Computed values

K2NbO3F (space group I4mm, tetragonal) by hybrid DFT (HSE06) => calculated band gap 3.06 eV
K2AgSbCl6 (space group Fm-3m, cubic) by r2SCAN+rVV10 => calculated band gap 1.51 eV
CsAu (space group P63/mmc) by hybrid DFT (HSE06) => calculated band gap 0.00 eV [experiment: CsAu (Pm-3m): band gap = 2.5 eV]
PdPt3S4 (space group Cmmm, orthorhombic) by HSEsol => calculated band gap 1.35 eV
RbPb2AuO4 (space group P4mm, tetragonal) by hybrid DFT (HSE06) => calculated band gap 2.75 eV
Ir3TeI3Br4 (space group P3m1, trigonal) by DFT (r2SCAN) => calculated band gap 1.41 eV
CsLi3Cd2Te4 (space group I-4m2, tetragonal) by hybrid DFT (HSE06) => calculated band gap 2.40 eV
RhAs2O6 (space group C2/m, monoclinic) by DFT (r2SCAN) => calculated band gap 0.84 eV
ThNiAsN (space group P4/nmm, tetragonal) by DFT (r2SCAN) => calculated band gap 0.00 eV [experiment: band gap = 0 eV (a metal, no gap)]
CoPdF6 (space group R-3, rhombohedral) by r2SCAN+U => calculated band gap 1.44 eV
RbLuSe2 (space group R-3m, rhombohedral) by r2SCAN+rVV10 => calculated band gap 2.26 eV
Cs2NaAsO4 (space group P21/m, monoclinic) by hybrid DFT (HSE06) => calculated band gap 5.62 eV
B2SeS2 (space group Cm, monoclinic) by hybrid DFT (HSE06) => calculated band gap 2.83 eV
NaBeP (space group P4/nmm, tetragonal) by r2SCANh => calculated band gap 2.40 eV
TlAlAs2O6 (space group P-3, trigonal) by r2SCAN+rVV10 => calculated band gap 2.93 eV
RhNbO4 (space group P-1, triclinic) by hybrid DFT (HSE06) => calculated band gap 1.63 eV